{"compound": "Sn3In6Te11Se", "space_group": "Cm", "method": "rev-vdW-DF2", "cell volume per atom [Å³ per atom]": 30.9}
{"compound": "Cu3Pb", "space_group": "Pmmn", "method": "r2SCAN", "cell volume per atom [Å³ per atom]": 15.5}
{"compound": "Hf3TiTa4Si4", "space_group": "Amm2", "system": "-2% [010] uniaxial strain", "method": "PBEsol", "cell volume per atom [Å³ per atom]": 16.9}
{"compound": "NbMo3Co3", "space_group": "P-6m2", "system": "-0.75% [11-20] uniaxial strain", "method": "PBEsol", "cell volume per atom [Å³ per atom]": 13.2}
{"compound": "CuHg2GaSe4", "space_group": "Aem2", "method": "PBEsol", "cell volume per atom [Å³ per atom]": 25.1}
{"compound": "BaSrRh2O6", "space_group": "P3m1", "method": "PET-OMat-S (machine-learned potential)", "cell volume per atom [Å³ per atom]": 14.6}
{"compound": "CdZrO3", "space_group": "Pnma", "system": "5 GPa", "method": "HSE06", "cell volume per atom [Å³ per atom]": 12.3}
{"compound": "Pu2Rh2In", "space_group": "P4/mbm", "method": "r2SCAN", "cell volume per atom [Å³ per atom]": 21.4}
{"compound": "Au4In", "space_group": "Imma", "method": "r2SCAN+rVV10", "cell volume per atom [Å³ per atom]": 18.2}
{"compound": "Ti5SnGa2O2", "space_group": "Amm2", "method": "HSE12s", "cell volume per atom [Å³ per atom]": 14.6}
{"compound": "V2ZrS4Te2", "space_group": "P-3m1", "method": "r2SCAN+rVV10", "cell volume per atom [Å³ per atom]": 22.5}
{"compound": "Sr2Pd4ZnSi3", "space_group": "P-4m2", "method": "OFR2", "cell volume per atom [Å³ per atom]": 18.5}
{"compound": "Hf5ZrZn2O2", "space_group": "Amm2", "system": "4 GPa", "method": "PBEsol", "cell volume per atom [Å³ per atom]": 15.6}
{"compound": "Sc6MgZnO2", "space_group": "Fm-3m", "system": "biaxially strained by +1.6% in the (110) plane", "method": "r2SCAN", "cell volume per atom [Å³ per atom]": 17.6}
{"compound": "CsNa2AgO2", "space_group": "I4/mmm", "method": "r2SCAN", "cell volume per atom [Å³ per atom]": 19.0}
{"compound": "BaCaCuZn4Ge3", "space_group": "P-4m2", "system": "+1.5% biaxial strain in the (001) plane", "method": "HSE06", "cell volume per atom [Å³ per atom]": 20.5}
{"compound": "La2Au6Al", "space_group": "P-3m1", "system": "-1.6% [0001] uniaxial strain", "method": "PBEsol", "cell volume per atom [Å³ per atom]": 20.9}
{"compound": "Mn2FeCo", "space_group": "Amm2", "system": "biaxially strained by +1% in the (001) plane", "method": "MEAM (force field)", "cell volume per atom [Å³ per atom]": 12.0}
{"compound": "WAl5", "space_group": "R32", "system": "-1% biaxial strain in the (10-10) plane", "method": "LDA+SOC", "cell volume per atom [Å³ per atom]": 14.6}
{"compound": "YGa", "space_group": "Cmcm", "system": "-2% [100] uniaxial strain", "method": "HSE12s", "cell volume per atom [Å³ per atom]": 24.0, "measured": "unstrained YGa (Cmcm): volume 23.79 Å³/atom (diffraction)"}
{"compound": "Hf2TiIrO8", "space_group": "C2/m", "system": "biaxially strained by -3% in the (001) plane", "method": "MACE-MPA-0 (machine-learned potential)", "cell volume per atom [Å³ per atom]": 11.7}
{"compound": "In3Ga4P6As", "space_group": "Cm", "method": "r2SCAN", "cell volume per atom [Å³ per atom]": 22.8}
{"compound": "FeNi3", "space_group": "I4/mmm", "method": "MACE-MPA-0 (machine-learned potential)", "cell volume per atom [Å³ per atom]": 11.2, "measured": "FeNi3 (Pm-3m): volume 11.14 Å³/atom (diffraction)"}
{"compound": "Co3NiSe4S4", "space_group": "C2/m", "method": "rVV10", "cell volume per atom [Å³ per atom]": 17.4}
{"compound": "anatase (TiO2)", "method": "BLYP", "cell volume per atom [Å³ per atom]": 12.1, "measured": "volume 12.01 Å³/atom (diffraction)"}
{"compound": "urea phase I (CH4N2O)", "method": "r2SCAN+D3(BJ)", "cell volume per atom [Å³ per atom]": 8.8, "measured": "volume 9.11 Å³/atom (293 K, diffraction)"}
{"compound": "In3Au2Co2Sb3", "space_group": "P3m1", "method": "HSE06", "cell volume per atom [Å³ per atom]": 20.8}
{"compound": "VSn", "space_group": "I4/mmm", "method": "PET-MAD-S 1.6 (machine-learned potential)", "cell volume per atom [Å³ per atom]": 19.1}
{"compound": "Ti3Co2RuSi3", "space_group": "Cm", "method": "PBEsol", "cell volume per atom [Å³ per atom]": 14.7}
{"compound": "Y3Pd3Al2Cd", "space_group": "Amm2", "method": "PET-OMat-S (machine-learned potential)", "cell volume per atom [Å³ per atom]": 20.7}
{"compound": "Hf2Zn3Al3", "space_group": "Pmmm", "method": "PBEsol", "cell volume per atom [Å³ per atom]": 16.0}
{"compound": "Mg3Zn4STe6", "space_group": "R3m", "method": "r2SCAN", "cell volume per atom [Å³ per atom]": 29.1}